DFT results

We ran PET-MAD-S 1.6 (machine-learned potential) on intermetallic Cu3Sn (P6_3/mmc) (-1.2% biaxial strain parallel to (11-20)) and found that its mean atomic volume is 13.9 Å³ per atom. When unstrained Cu3Sn (Cmcm) is measured, the volume is 14.29 Å³/atom (293 K, diffraction). We ran r2SCAN+D3(BJ) on Sb2O3 (diantimony trioxide) (P2_1/m) and found that its mean atomic volume is 17.5 Å³ per atom. Measurements on Sb2O3 (Fd-3m) find a volume of 17.17 Å³/atom (diffraction). When lanthanum ruthenium boride (LaRu12B6) (R-3m) is calculated with PBEsol, the mean atomic volume is 12.3 Å³ per atom. When titanium vanadium telluride (Ti2VTe4) (P-1) (+0.8% biaxial strain parallel to (001)) is calculated with CHGNet 0.3.0 (machine-learned potential), the mean atomic volume is 24.3 Å³ per atom. When Ge3Sn4C3 (R3m) is calculated with PBEsol, the mean atomic volume is 18.9 Å³ per atom. When gold gallium antimonide (AuGa4Sb) (R-3m) is calculated with PBEsol, the mean atomic volume is 21.6 Å³ per atom. We ran r2SCAN on palladium cobalt silicide (PdCo2Si4) (R-3m) and found that its mean atomic volume is 13.3 Å³ per atom. We ran PBEsol on Ba2VO3H (Immm) (under 6 GPa) (remark: doubtful: it relaxed to a cell whose proportions differ from the given one's by over 8%) and found that its mean atomic volume is 13.7 Å³ per atom. We ran HSE06 on TiNbN2 (P4/mmm) (-1.6% biaxial strain in the (001) plane) and found that its mean atomic volume is 9.7 Å³ per atom. When intermetallic Ti3Pt2Ni (P2_1/m) is calculated with SevenNet-0 (machine-learned potential), the mean atomic volume is 15.4 Å³ per atom. We ran TPSS on magnesium indium hafnium oxide (MgIn2HfO6) (R-3) and found that its mean atomic volume is 12.6 Å³ per atom. When CuNbSe3 (C2/m) is calculated with r2SCAN, the mean atomic volume is 23.5 Å³ per atom.